DFT results

According to r2SCAN+rVV10, corrected for spin-orbit coupling, Cs3Cu2I5 (Pnma) has a heat of formation of -1.15 eV atom⁻¹. At the B3LYP level, cubic PbF2 (#225) shows a TO phonon frequency at Γ of 88.1 1/cm. In the lab, PbF2 (Fm-3m) shows a zone-centre TO phonon of 103 cm⁻¹ (fluorite, single crystal, infrared). At the RPBE level, Lu2O3 (Ia-3) shows a G_iso of 66.9 GPa, a polycrystalline elastic modulus E of 173 GPa, an effective isotropic Poisson ratio of 0.290, an elastic tensor component C11 of 216 GPa, an elastic tensor component C12 of 97.8 GPa and an elastic tensor component C13 of 97.8 GPa. Experiment gives it a shear modulus of 69.31 GPa (Mn2O3 type, polycrystal, 293 K, 96% dense, resonance), a Young's modulus of 200 GPa (ceramic) and a Poisson's ratio of 0.3 (ceramic). At the vdW-DF-cx level, NiCO3 (R-3c) shows an a-axis length of 4.591 Å and a lattice constant c of 14.512 Å. In the lab, it shows a = 4.602, c = 14.729 Å (calcite structure, powder, 300 K, energy-dispersive XRD). At the HLE17 level, monoclinic LuCd4O10B3 (#8) (r2SCAN-optimized structure) shows a calculated band gap of 3.33 eV. At the r2SCANh level, hcp CrH (remark: in its own antiferromagnetic order) shows a magnetic moment of 0.00 μ_B/atom. According to r2SCANh, diamond-cubic Ge (Fd-3m) (on the r2SCAN structure) has a calculated min. direct gap of 0.80 eV. At the vdW-DF-cx level, orthorhombic LiClO4 (#62) shows an a-axis length of 8.721 Å, a unit-cell parameter b of 6.837 Å and a lattice constant c of 4.864 Å. As measured, LiClO4 (Pnma) has a = 8.645, b = 6.851, c = 4.825 Å (173 K, diffraction, on the paper's own axes). At the r2SCAN+D3 level, rock-salt EuTe shows a vL of 3.28 km s⁻¹, a shear-wave speed of 1.98 km s⁻¹ and a θD of 195 K. Measurements on EuTe (Fm-3m) find a Debye temperature of 140 K (calorimetric, specific heat). At the GGA-PBE level, cubic AgY (#221) shows an a-axis length of 3.644 Å. Experimentally, it has a = 3.62 Å (CsCl type, 298 K). At the HSE level, bixbyite In2O3 (Ia-3) shows a heat of formation of -1.63 eV atom⁻¹. As measured, it has a formation enthalpy of -930.9 kJ/mol (298 K). According to r2SCANh, spinel Fe2ZnO4 (after r2SCAN+U structural relaxation) has a calculated min. direct gap of 2.31 eV. As measured, Fe2ZnO4 (Fd-3m) has a smallest direct gap of 2.33 eV (spinel, ceramic, optical, partially inverted spinel, diffuse reflectance).